First-principles data

With DFT (PBE), we obtain for RhIr5Al6 (P4/mmm) (on the lattice of RhCo5Al6) a near-Fermi-level density of states (DOS, window half-width ≈ 0.4 eV) of 0.183 states/eV per atom. Calculations on fcc Sn with DFT (PBEsol) yield a c44 of 19.30 GPa. With r2SCAN meta-GGA, we obtain for Na2O (Pnma) (+1% uniaxial strain along [100]) an energy relative to the unstrained structure of 0.360 meV atom⁻¹ and a tension-positive uniaxial stress of 0.890 GPa. Calculations on Nd2BiO2 (No. 139) (ε_biax = +1% in the (001) plane) with SevenNet-l3i5 (machine-learned potential) yield a V/N of 23.1 Å³ per atom. Calculations on HfCrSb2 (No. 164) with DFT (PBEsol) (remark: not the ground state) yield a mass density of 9.084 g cm⁻³, a mean nearest-neighbor separation of 2.743 Å, a unit-cell parameter a of 4.019 Å, a lattice parameter c of 6.195 Å and a mean distance d_avg of the 8 nearest atoms from the Hf site of 2.947 Å. Calculations on Li2TaAsO6 (R-3) with DFT (PBE) yield a softest optical mode frequency at q = 0 (negative if unstable) of 66.83 cm-1. Calculations on MnCoNi2 (Pmmm) (-4.5% uniaxial strain along [001]) with CHGNet 0.3.0 (machine-learned potential) yield an energy relative to the unstrained structure of 13.66 meV atom⁻¹ and a tension-positive uniaxial stress of -10.12 GPa. With r2SCAN meta-GGA, we obtain for rutile-type SiO2 (strained +6.75% in shear between [001] and [110]) a harmonic mean of the directional hole effective masses of 1.231 m_0. Calculations on Sn5Ge3Si4 (No. 156) with MACE-MPA-0 (machine-learned potential) yield a V/N of 27.1 Å³ per atom. With PET-OMAD-S (machine-learned potential), we obtain for famatinite Cu3SbS4 (I-42m) (+2% biaxial strain in the (001) plane, other dimensions held) an energy relative to the unstrained structure of 7.318 meV atom⁻¹ and an average in-plane stress (σxx + σyy)/2 (tensile > 0) of 2.970 GPa. With HSE06@PBE, we obtain for MgBeSe2 (R-3m) a computed Eg of 1.74 eV. Calculations on ScGa3C3 (No. 187) (lattice fixed to that of ScIn3C3) with r2SCAN meta-GGA yield a softest optical mode frequency at q = 0 (negative if unstable) of -65.00 cm-1. With PBE+U, we obtain for MgGd2Pt9 (No. 160) a V/N of 18.4 Å³ per atom. Calculations on CoGa3O6 (No. 146) with PBE+U yield a magnetic moment of 0.00 μB/atom. Calculations on Ge7Si3 (No. 160) (uniaxial strain ε = -3% along [11-20]) with DFT (PBEsol) (remark: doubtful: the gap is so narrow that the bands may be crossed or inverted) yield a computed Eg of 0.02 eV. Calculations on Mo3InTe3 (No. 176) (uniaxial strain ε = +2% along [11-20]) with PET-OMAD-S (machine-learned potential) (remark: without LO-TO splitting) yield an ω_max(Γ) of 267 cm-1. Calculations on CuAlAsCl (No. 160) (ε_biax = +2.4% in the (0001) plane) with PET-OMat-S (machine-learned potential) yield a V/N of 23.2 Å³ per atom. With rev-vdW-DF2, we obtain for ZnPbO2 (No. 99) (uniaxial strain ε = -2% along [100]) (remark: doubtful) a harmonic mean of the directional hole effective masses of 0.711 m_0. With PET-OMat-S (machine-learned potential), we obtain for Ge5Si2C3 (R3m) (+3.6% shear strain between [0001] and [11-20]) an energy relative to the unstrained structure of 3.254 meV atom⁻¹ and a shearing stress of 1.885 GPa. With DFT (PBE), we obtain for gray antimony (Sb) a V/N of 31.9 Å³ per atom. In the lab, it shows a volume of 29.96 Å³/atom (4 K, diffraction). Calculations on Ge3Si3N8 (No. 6) ((100) biaxial strain, ε∥ = +1.5%, ε⊥ = 0) with DFT (PBEsol) yield a mean nearest-neighbor separation of 1.779 Å, a shortest center-to-vertex distance in the Ge coordination polyhedron of 1.831 Å and a maximum first-shell Ge–neighbour separation r_max of 1.888 Å. With DFT (PBEsol), we obtain for CdHgS2 (No. 156) (ε_biax = +1.5% in the (0001) plane) a unit-cell parameter a of 4.212 Å, a lattice parameter c of 6.656 Å, a mass density of 6.123 g cm⁻³, a mean nearest-neighbor separation of 2.549 Å, a shortest center-to-vertex distance in the Hg coordination polyhedron of 2.558 Å and a maximum first-shell Hg–neighbour separation r_max of 2.567 Å. With DFT-LDA, we obtain for Ga3PSb2 (No. 20) a configurational energy (I-4m2 ordering taken as zero) of -25.55 meV atom⁻¹. Calculations on PbZrO3 (No. 99) (ε_biax = +2.4% in the (100) plane) with r2SCAN meta-GGA yield a CBM effective mass of 0.35 m_0.